DFT results

Formula, Space group, System, Method, Remark, Result, experimental value
SnPtS4, C2/m, "sheet, 1 layer", HSE06 hybrid DFT, -, computed smallest direct gap 2.654 eV, -
RhCuAl4, I422, -, PET-OMAD-S (machine-learned potential), without LO-TO splitting, maximum zone-center phonon frequency (no LO-TO splitting) 345 cm⁻¹, -
Cu2O, Pn-3m, "(111) surface, 12.2 Å film", DFT (PBEsol), -, computed smallest direct gap 0.509 eV, "bulk Cu2O (cuprite, Pn-3m): band gap = 2.17 eV"
Ga₂InSe₂S, -, ultrathin sheet, r2SCAN+rVV10, -, CBM depth below vacuum 3.88 eV, -
Ga₃SbAs₂, P3m1, -, PET-OMat-S+D3(BJ) (machine-learned potential), -, V/N 24.9 Å³/atom, -
Bi₂Te₃ (bismuth telluride), R-3m, "ultrathin sheet, N = 2 layers", PBE+D3(BJ), -, computed energy gap 0.57 eV, "Bi2Te3 (rhombohedral tetradymite, R-3m): band gap = 0.14 eV (film, 10 layers, 300 K, ARPES)"
ZrSeTe, P3m1, "neutral selenium-on-zirconium antisite defect (Se_Zr), 27-atom supercell", PBE+D3(BJ), -, mean density of states in a window of roughly ±0.4 eV centred on EF 0.232 states/eV per atom, -
ordered Si₀.₅Ge₀.₅SSe, -, ultrathin sheet, PBE+D3, "doubtful: the k-mesh, or the interpolation on it, may be too coarse", electron work function 5.42 eV, -